MACE-MPA-0 (machine-learned potential) predicts that tetragonal Mn1 O6 Ti1 Y2 in P4/mmm, tetragonal has a lowest Γ-point phonon frequency excluding acoustic modes (imaginary reported as negative) of -154.2 cm^-1.
PET-OMAD-S (machine-learned potential) gives hexagonal As1 Ca1 In1 in P6̄2m, hexagonal (with the lattice vectors of CaAgAs) a lowest Γ-point phonon frequency excluding acoustic modes (imaginary reported as negative) of -57.55 cm^-1.
MACE-MPA-0 (machine-learned potential) gives FeB-type titanium monosilicide (-1.5% [010] uniaxial strain) a lowest Γ-point phonon frequency excluding acoustic modes (imaginary reported as negative) of 133.4 cm^-1.
PET-OMAD-S (machine-learned potential) gives orthorhombic Ge1 Si2 in Imm2, orthorhombic (pressure: 2 GPa) a lowest Γ-point phonon frequency excluding acoustic modes (imaginary reported as negative) of 93.23 cm^-1.
DFT (r2SCAN) predicts that RbKCl2 in P4/mmm has a lowest Γ-point phonon frequency excluding acoustic modes (imaginary reported as negative) of 46.93 cm^-1, a mean high-frequency relative permittivity of 2.242, a direction-averaged n(0) of 1.497 and a n_e − n_o of 0.000.
PET-OMat-S (machine-learned potential) predicts that rhombohedral Se2 Te5 Zn7 in R3m, rhombohedral has a lowest Γ-point phonon frequency excluding acoustic modes (imaginary reported as negative) of 22.42 cm^-1.
MACE-MPA-0 (machine-learned potential) predicts that tetragonal Pb2 Se1 Te1 in P4mm, tetragonal has a lowest Γ-point phonon frequency excluding acoustic modes (imaginary reported as negative) of -40.36 cm^-1.
EAM (force field) predicts that orthorhombic Al2 Ni2 Ti1 W1 in Imm2, orthorhombic has a lowest Γ-point phonon frequency excluding acoustic modes (imaginary reported as negative) of 43.17 cm^-1.
MACE-MPA-0 (machine-learned potential) predicts that tetragonal Al2 Ga1 Ge1 Mn2 in P4mm, tetragonal has a lowest Γ-point phonon frequency excluding acoustic modes (imaginary reported as negative) of 117.0 cm^-1.
MACE-MPA-0 (machine-learned potential) gives tetragonal Al1 Cu1 in P4/mmm, tetragonal ((001) plane strained biaxially by +2.25%, remaining dimensions unchanged) a lowest Γ-point phonon frequency excluding acoustic modes (imaginary reported as negative) of 164.6 cm^-1.
DFT (PBE) gives rhombohedral Bi1 K1 O2 in R3̄m, rhombohedral a lowest Γ-point phonon frequency excluding acoustic modes (imaginary reported as negative) of -67.72 cm^-1.
DFT (r2SCAN) gives orthorhombic Mo1 O12 W3 in Pmm2, orthorhombic a lowest Γ-point phonon frequency excluding acoustic modes (imaginary reported as negative) of -221.2 cm^-1.
DFT (PBE) predicts that alpha-scandium (pressure: 4.5 GPa) has a lowest Γ-point phonon frequency excluding acoustic modes (imaginary reported as negative) of 138.8 cm^-1.
MACE-MPA-0 (machine-learned potential) predicts that tetragonal Al2 Ga3 In1 N6 in P4̄m2, tetragonal has a lowest Γ-point phonon frequency excluding acoustic modes (imaginary reported as negative) of 92.62 cm^-1.
DFT (LDA) predicts that tetragonal As1 In2 P1 in P4̄m2, tetragonal (+2.25% [001] uniaxial strain) has a lowest Γ-point phonon frequency excluding acoustic modes (imaginary reported as negative) of 58.21 cm^-1.
DFT (PBE) predicts that CuSbOS in R3m (at 4 GPa) has a lowest Γ-point phonon frequency excluding acoustic modes (imaginary reported as negative) of 66.83 cm^-1, a mean high-frequency relative permittivity of 10.98 and a direction-averaged n(0) of 3.314.
As measured, unstrained TeO2 (P41212) has a refractive index of 2.26 (at 633 nm). As measured, unstrained TeO2 (alpha, tetragonal paratellurite, P41212) has an electronic permittivity of 5.38 (single crystal, along c, 300 K, FT-IR reflectance). As measured, unstrained TeO2 (paratellurite, P41212) has a size of the birefringence of 0.16 (single crystal, at 589 nm). DFT (PBE) predicts that alpha-tellurium(IV) oxide (ε_biax = +1.6% in the (001) plane) has a lowest Γ-point phonon frequency excluding acoustic modes (imaginary reported as negative) of 57.85 cm^-1, a mean high-frequency relative permittivity of 5.503, a direction-averaged n(0) of 2.346 and a n_e − n_o of 0.132.
MACE-MPA-0+D3(BJ) (machine-learned potential) gives cubic Al4 P3 Sb1 in P4̄3m, cubic (+2% [001] uniaxial strain) a lowest Γ-point phonon frequency excluding acoustic modes (imaginary reported as negative) of 97.81 cm^-1.
PET-MAD-S 1.6 (machine-learned potential) gives TaNb2C3 in R32 (+3% uniaxial strain along [0001], other dimensions held) a lowest Γ-point phonon frequency excluding acoustic modes (imaginary reported as negative) of 123.6 cm^-1.
DFT (PBEsol) gives rhombohedral NaYS₂ (sodium yttrium sulfide) in R3̄m, rhombohedral a lowest Γ-point phonon frequency excluding acoustic modes (imaginary reported as negative) of 127.7 cm^-1, a mean high-frequency relative permittivity of 5.387, a direction-averaged n(0) of 2.321 and a n_e − n_o of -0.312.
DFT (PBEsol) gives Al2PSb in R3m (-2.4% biaxial strain in the (11-20) plane) a lowest Γ-point phonon frequency excluding acoustic modes (imaginary reported as negative) of 59.48 cm^-1.
DFT (r2SCAN) gives orthorhombic Si4 Ta1 W1 in Cmmm, orthorhombic (-2.25% [001] uniaxial strain) a lowest Γ-point phonon frequency excluding acoustic modes (imaginary reported as negative) of 151.3 cm^-1.
SevenNet-0 (machine-learned potential) predicts that tetragonal Mn1 O6 Sr2 Zr1 in P4/mmm, tetragonal (remark: not the ground state) has a lowest Γ-point phonon frequency excluding acoustic modes (imaginary reported as negative) of -96.12 cm^-1.
EAM (force field) predicts that Cu2Al3 in P-3m1 (+1.6% biaxial strain in the (0001) plane, other dimensions held) has a lowest Γ-point phonon frequency excluding acoustic modes (imaginary reported as negative) of 94.01 cm^-1.